DFT results

When Co₃Nb₂Ni₃ (#21) is calculated with PBEsol+SOC, the calculated bandgap energy is 0.00 eV.
When γ-N₄Si₃ (under +3.6% shear between [001] and [110]) is calculated with DFT (PBEsol), the static k value is 12.6. Experiment gives unstrained N4Si3 (amorphous) a static permittivity of 7.5.
When AlBaGaSe₄ (#40) (-1.5% [001] uniaxial strain) is calculated with DFT (PBEsol), the calculated bandgap energy is 2.28 eV.
When Cl₆Cs₂NaRh (#225) is calculated with PET-MAD-S 1.6 (machine-learned potential), the lowest q = 0 optical phonon frequency ν_opt (minus sign if imaginary) is 58.47 cm⁻¹.
When HfHg₃Ti₂ (#123) is calculated with PET-OMat-S (machine-learned potential), the arithmetic mean of the Voigt and Reuss shear moduli is 29.86 GPa, the isotropic Young's modulus in the Voigt–Reuss–Hill (VRH) scheme is 81.94 GPa, the elastic tensor component C11 is 117.7 GPa, the elastic tensor component C12 is 99.57 GPa, the elastic tensor component C13 is 103.5 GPa and the elastic tensor component C33 is 113.6 GPa.
We ran DFT (LDA) on Cl₄Cs₂F₂Se (#139) and found that its lowest q = 0 optical phonon frequency ν_opt (minus sign if imaginary) is -37.98 cm⁻¹.
When RuTi₂Zr (#99) is calculated with optPBE-vdW (remark: without LO-TO splitting), the maximum zone-center phonon frequency (no LO-TO splitting) is 265 cm⁻¹.
We ran PET-OMAD-S (machine-learned potential) on TiNb2Ru3 (P4/mmm) and found that its formation energy is -0.37 eV/atom.
We ran G0W0+BSE on InGaAl2N4 (C2/m) (at 7.5 GPa) and found that its BSE refractive index at 589 nm is 2.465.
We ran PBEsol+DMFT on Al₈NiTi₂ (#123) (lattice parameters set to Zr₂NiAl₈ values) and found that its calculated bandgap energy is 0.00 eV.
When AsSTa (#14) is calculated with SevenNet-0 (machine-learned potential) (remark: doubtful: it relaxed to a cell whose proportions differ from the given one's by over 8%), the compression modulus is 109 GPa.
We ran hybrid DFT (HSE06) on Co₆MgP₄ (#187) and found that its average volume per atom is 10.9 Å3/atom. In the lab, it shows a volume of 11.62 Å³/atom (diffraction).